DFT results

Crystal	Space group	Functional	Result	lab value
YbCuSi	P63/mmc	DFT (r2SCAN)	K0 81 GPa	-
Mg5Se4I2	P-3m1	r²SCAN+rVV10	volume 24 Å³/atom	-
CsAu3Se2	P-3m1	r²SCAN+rVV10	K0 19 GPa	-
defect chalcopyrite CdAl2Te4	-	r²SCAN+rVV10	ρ 4.98 g/cm³; decomposition energy ΔEd (compound minus competing phases) -25 meV/atom; atomisation energy per atom 3.24 eV per atom	density 5.1 g/cm³ (defect chalcopyrite, structure uncertain)
ordered Ba0.5Sr0.5Ru2As2	P4/mmm, No. 123	DFT (r2SCAN)	volume 21 Å³/atom	-
CoBC4N4	C2/c	DFT-PBEsol	ρ 2.25 g/cm³	-
NiIrF6 (nickel iridium fluoride)	R-3, No. 148	r²SCAN+U	Li insertion capacity 72 mAh/g; average Li insertion potential 3.94 V	-
TlAuI2 (thallium gold iodide)	I4/mcm, No. 140	hybrid DFT (HSE06)	volume 40 Å³/atom	-
Ba5Ca2Th2O11	I4/mmm	DFT (r2SCAN)	ρ 6.41 g/cm³; decomposition energy ΔEd (compound minus competing phases) 98 meV/atom; atomisation energy per atom 6.07 eV per atom	-
BaZnOTe	Cmcm	hybrid DFT (HSE06)	calculated energy band gap 2.5 eV	-
CsFeOSe	P4_1, No. 76	DFT (r2SCAN)	ρ 4.51 g/cm³; decomposition energy ΔEd (compound minus competing phases) 40 meV/atom; atomisation energy per atom 4.03 eV per atom	-
LiCuBr4 (lithium copper bromide)	P-1, No. 2	r²SCAN+rVV10	formation enthalpy -0.7 eV per atom	-
YTi6Cl16	P2/m	r²SCAN+rVV10	formation enthalpy -2.0 eV per atom	-
RbPtAuS2 (rubidium platinum gold sulfide)	C2/m, No. 12	r²SCAN+rVV10	volume 24 Å³/atom	-
Ag5Fe3Ga2S10 (silver iron gallium sulfide)	Pm, No. 6	DFT (r2SCAN)	formation enthalpy -0.5 eV per atom	-
Na2Mn5Ge2O10	C2, No. 5	a learned potential, harmonic, on a structure that the potential relaxed and DFT didn't	minimum optical mode frequency at Γ from a machine-learning force field (MLFF, imaginary modes negative) 75 cm^-1; ML-potential frequency of the top Gamma-point phonon excluding the LO shift 850 cm^-1; minimum phonon frequency over cell-doubling q-points with a machine-learned interatomic potential (negative values denote imaginary frequencies) 40 cm^-1; wavenumber of the largest imaginary mode from a machine-learned force field (written as negative, 0 if absent) 0 cm^-1; maximum phonon frequency (machine-learning potential) 853 cm^-1; mean phonon frequency ⟨ω⟩ (MLIP) 339 cm^-1	-
Cs2(OH)Br	P21/m	r²SCAN+rVV10	formation enthalpy -1.7 eV per atom	-
BaIr2Ge2 (barium iridium germanide)	I4/mmm, No. 139	DFT-PBE	ρ 10.28 g/cm³; decomposition energy ΔEd (compound minus competing phases) -82 meV/atom; atomisation energy per atom 5.41 eV per atom; Fermi-level density of states 0.23 per eV per atom	-
Nb2Co2GaSb (niobium cobalt gallium antimonide)	I-42d, No. 122	DFT (r2SCAN)	total magnetic moment per atom 0.0 μB/atom	-
BaAg2SnSe4 (barium silver tin selenide)	I222, No. 23	r²SCAN+rVV10	volume 28 Å³/atom	volume 27.81 Å³/atom (298 K, diffraction)
CsAuS3 (cesium gold sulfide)	P2_1/c, No. 14	hybrid DFT (HSE06)	calculated energy band gap 2.5 eV	-
Cs2HgGeTe4	I-42m	hybrid DFT (HSE06)	calculated lowest direct bandgap 1.61 eV	-
ordered Rb0.5Na1.5O	P4/nmm, No. 129	hybrid DFT (HSE06)	calculated energy band gap 3.1 eV	-
NaBiTc2O6 (sodium bismuth technetium oxide)	R3, No. 146	hybrid DFT (HSE06)	calculated lowest direct bandgap 2.49 eV; ρ 7.28 g/cm³	-